HfTiSi2 (space group Cmmm, no. 65); PET-OMAD-S (machine-learned potential); volume: 15.7 Å³ per atom
Sn3Si (space group P3m1, no. 156), [0001] axis strained uniaxially by -1.5%; PBEsol; volume: 30.5 Å³ per atom
ZrWMo2N4 (space group P2/m, no. 10); PET-MAD-S 1.6 (machine-learned potential); volume: 10.6 Å³ per atom
Pb2ZnF6 (space group I4/mmm, no. 139); rVV10; volume: 14.2 Å³ per atom
HfTi3AlN3 (space group P-6m2, no. 187), [11-20] axis strained uniaxially by +1%; PET-OMat-S (machine-learned potential); volume: 12.1 Å³ per atom
GeBi2Te4 (space group I-4m2, no. 119); PW91; volume: 34.3 Å³ per atom [experiment: GeBi2Te4 (R-3m): volume = 29.61 Å³/atom (diffraction)]
MgAg5Cd4 (space group P4/mmm), -2% biaxial strain in the (110) plane; r2SCAN; volume: 18.1 Å³ per atom
sinoite (disilicon dinitride oxide), -1.5% biaxial strain parallel to (010); PBE; volume: 11.9 Å³ per atom [experiment: unstrained Si2N2O (Cmc21): volume = 11.70 Å³/atom (diffraction)]
TaCo3 (space group R-3m, no. 166), pressure: 5 GPa; PBEsol; volume: 11.3 Å³ per atom [experiment: TaCo3 (R-3m) at ambient pressure: volume = 12.21 Å³/atom (diffraction)]
HfSi5C6 (space group P3m1, no. 156); PBE; volume: 11.4 Å³ per atom
HfTi3O8 (space group P2/m, no. 10); GFN1-xTB (tight binding); volume: 9.8 Å³ per atom
LiSbO2 (space group P3m1, no. 156), pressure: 2 GPa; PBE+D3; volume: 14.7 Å³ per atom